Computed values

Formula, Space group, System, experimental value, Method, Remark, Result
YCd₄AsO₄, P4/mmm, -, -, SevenNet-l3i5 (machine-learned potential), without LO-TO splitting, highest zone-center phonon 422 cm-1
MoTaS₄, P-6m2, -, -, DFT (LDA), -, lowest optical phonon at the zone centre (negative if imaginary) 34.21 cm⁻¹
MoSnO₄, Cmmm, -, -, SevenNet-0 (machine-learned potential), -, volume 12.4 Å³/atom
RbNa₂CoO₃, Pmmn, -, -, PBE+U, -, formation energy -1.56 eV/atom
Ga₂AlPAs₂, Pm, +2% biaxial strain parallel to (001), -, HSE06@PBE, -, calculated band gap 1.57 eV
anti-CdI2-type Ta₂C, -, -, -, DFT (r2SCAN), -, density of states within about 0.2 eV of the Fermi level 0.222 states/eV per atom; mean Fermi velocity 4.974 10⁵ m/s
stannite Cu₂CdSnSe₄, I-42m, "ε_[110] = +2%, uniaxial", unstrained Cu2CdSnSe4 (I-42m): volume 24.26 Å³/atom (diffraction), DFT-PBEsol, -, volume 24.2 Å³/atom
In₂MnSnTe₄, I-42m, -, -, rSCAN, -, largest spin moment on one atom 4.166 μB
PtCu, P3m1, +2.25% biaxial strain in the (0001) plane, -, RPBE, -, density of states within about 0.2 eV of the Fermi level 0.610 states/eV per atom
NbWS₂Te₂, -, "freestanding sheet, +1% in-plane biaxial strain", -, DFT-PBEsol, doubtful, work function 4.92 eV
MnCoAs4, P2/m, +2% biaxial strain in the (001) plane, -, DFT-PBEsol, -, "density of states within about 0.2 eV of the Fermi level 0.492 states/eV per atom; spin polarisation near the Fermi level -63.00 %; largest spin moment on one atom 0.699 μB; energy relative to the unstrained cell 12.55 meV/atom; mean in-plane stress, positive in tension 6.345 GPa"
Ni₂CuSn, Fm-3m, -, volume 13.05 Å³/atom (diffraction), rSCAN, -, volume 12.9 Å³/atom
SnGe₂N₄, R3m, -, -, GLLB-SC, doubtful, hole mass (harmonic mean over directions) 1.288 m_e
alpha-quartz SiO2, P3221, at 20 GPa, "SiO2 (quartz, P3121) at ambient pressure: band gap 9.0 eV (approximate)", HSE06@PBE, -, calculated band gap 8.52 eV
trigonal Mg₃Sb₂, -, -, band gap 0.82 eV (hexagonal), r2SCAN0, -, calculated band gap 1.53 eV
Ti₂MoRu, P4/mmm, -, -, DFT-PBEsol, -, "resistivity times mean free path, ρλ (in the basal plane) 6.203 10⁻¹⁶ Ω m²; resistivity times mean free path, ρλ (along c) 8.189 10⁻¹⁶ Ω m²"
CdBeSSe, P3m1, -, -, vdW-DF-cx, doubtful; without LO-TO splitting, highest zone-center phonon 327 cm-1
CdTiO₂S, P4/mmm, in the PbTiO₂S lattice, -, optB88-vdW, -, density of states within about 0.2 eV of the Fermi level 0.163 states/eV per atom
ZrAs, F-43m, -, "ZrAs (P63/mmc): band gap 0 eV (metallic, no gap)", DFT-PBEsol, -, calculated band gap 0.00 eV
LuYAl2O6, Pmma, Pmma order with 67% unlike pairs, -, DFT (r2SCAN), -, formation energy -3.59 eV/atom
In₄Se₃S, Cm, -3% biaxial strain parallel to (100), -, PBE+D3(BJ), -, volume 27.5 Å³/atom
alpha-Ti, P6₃/mmc, -, bulk modulus 107.7 GPa (293 K), DFT-PBEsol, -, bulk modulus 120 GPa
LaIr₅, P6/mmm, -, -, revTPSS, -, density of states within about 0.2 eV of the Fermi level 1.277 states/eV per atom
Ta₃Nb₃C₂B₄, P-3m1, -, -, DFT-PBEsol, -, calculated band gap 0.00 eV